Experiment gives unstrained TiO2 (P42/mnm) an electronic permittivity of 6.34 (average over crystal directions). Experiment gives unstrained TiO2 (anatase, I41/amd) a refractive index of 2.52 (mean index). Experiment gives unstrained TiO2 (rutile, P42/mnm) a size of the birefringence of 0.287 (mean value). Calculations on TiO2 in P42/nmc (on the lattice of HfO2) with PBE yield a lowest optical-branch frequency at the BZ center (negative for an imaginary mode) of -135.7 1/cm, an average ε∞ of 8.743, an isotropically averaged refractive index n(λ → ∞) of 2.957 and a double refraction (ne − no) of -0.613.

Calculations on Sc3InN4 in R-3m (-2% biaxial strain in the (0001) plane) with PET-OMAD-S+D3(BJ) (machine-learned potential) yield an average volume per atom of 10.9 Å³/atom.

In experiments on InGaO3 (β-Ga2O3 type, C2/m), the band gap is 3.3 eV (approximate). Calculations on InGaO3 in R-3 with HSE06@PBE yield a calculated smallest direct gap of 3.472 eV.

With PBE, we obtain for ordered W₀.₂₅Mo₀.₇₅Ni in P6̄m2, No. 187 a crystal density of 10.83 g/cc, an average nearest-neighbor distance of 2.653 Å, a lattice parameter a of 2.696 Å, a cell length c of 17.20 Å and a mean distance d_avg of the 12 nearest atoms from the Ni site of 2.675 Å.

Calculations on MgBi2 in P6/mmm with SevenNet-l3i5 (machine-learned potential) (remark: without LO-TO splitting) yield a highest-frequency Γ mode without LO–TO splitting of 43 1/cm.

With PBE+D3(BJ), we obtain for magnesium germanium nitride in P3m1, No. 156 a bulk modulus B of 123 GPa.

Calculations on Ba₂SbVO₆ in Fm3̄m, No. 225 with PBE yield a net magnetization of 0.20 μB/atom.

With LAK, we obtain for Mo₂NbCN₂ in Pm, No. 6 (lattice fixed to that of Ta₂NbCN₂) a DOS near EF (about ±0.2 eV) of 0.405 states/eV per atom.

With r2SCAN, we obtain for TaW₂Mo in P2/m, No. 10 (uniaxially strained by +2% along [010]) an average volume per atom of 16.3 Å³/atom.

Calculations on HfTi3O8 in Cm with PBEsol yield an enthalpy of formation of -3.21 eV/atom.

Calculations on BaAg2O2 in I41/amd (+1% biaxial strain in the (110) plane, other dimensions held) with PW91 (remark: doubtful: the differences between the cells may be largely numerical noise or rounding) yield a hole eff. mass (directional harmonic avg.) of 0.707 m0.

In the lab, PtSi (Pnma) shows a formation enthalpy of -0.62 eV/atom (298.15 K). Calculations on platinum silicide in P2₁3, No. 198 with MACE-MPA-0 (machine-learned potential) yield an enthalpy of formation of -0.46 eV/atom.

With revPBE, we obtain for MoAl₂ in I4/mmm, No. 139 a DOS near EF (about ±0.2 eV) of 0.901 states/eV per atom and a Fermi-surface average of vF of 3.063 10⁵ m/s.

Calculations on Cs₃LuCl₃Br₃ in R3m, No. 160 (under an applied pressure of 1.5 GPa) with PBE (remark: doubtful) yield a hole eff. mass (directional harmonic avg.) of 2.387 m0.

Calculations on ZrVS₂Se₂ in P3̄m1, No. 164 with vdW-DF yield an average volume per atom of 24.1 Å³/atom.

With PBEsol+U, we obtain for ZnCr₂O₂Se₂ in Cm, No. 8 (spin-polarized, FM) a maximum local spin moment of 3.123 μB.